How well do first-principles methods describe C16H22F4I2N2 (P-1)?

Volume
- calculated, r2SCAN+rVV10: 9.65 Å³/atom
- measured: 10.30 Å³/atom (293 K, diffraction)